Calculated properties

Crystal, Symmetry, System, Theory, Remark, Result, lab value
SrBiFeTiO6, R3, -, B1WC, not the ground state, calculated bandgap 2.81 eV, -
FeBr3, R-3, -, r2SCAN+rVV10+SOC, -, calculated minimum direct band gap 0.989 eV, -
Ru-Ir compound RuIr, P-3m1, -1% (0001) biaxial strain, SCAN, "doubtful: the average over energy may be far from the value at the Fermi level itself, and can even change the other way", DOS near EF (about ±0.2 eV) 0.785 states/eV per atom, -
Ti4GaC3 (titanium gallium carbide), P63/mmc, +2% (0001) biaxial strain, PET-OMAD-S (machine-learned potential), -, ΔE vs. the undeformed cell 11.09 meV per atom; mean in-plane stress σ∥ (positive = tensile) 7.413 GPa, -
Cr5Te4 (chromium telluride), I4/m, -, r2SCAN meta-GGA, doubtful: it includes the strain energy of another functional's geometry, E_form 0.12 eV/atom, -
AuCrS2 (gold chromium sulfide), P2/c, -, HSE06 hybrid DFT, not the ground state, calculated bandgap 1.38 eV, -
Cu2CoI4 (copper cobalt iodide), Fmm2, +1.5% (001) biaxial strain, GGA-PBEsol, -, volume 29.3 A^3/atom, -
zinc selenogallate, Fd-3m, -, HSE06 hybrid DFT, -, calculated bandgap 1.36 eV, "ZnGa2Se4 (defective stannite, I-42m): band gap = 2.44 eV (single crystal, 0 K, temperature-dependent optical absorption)"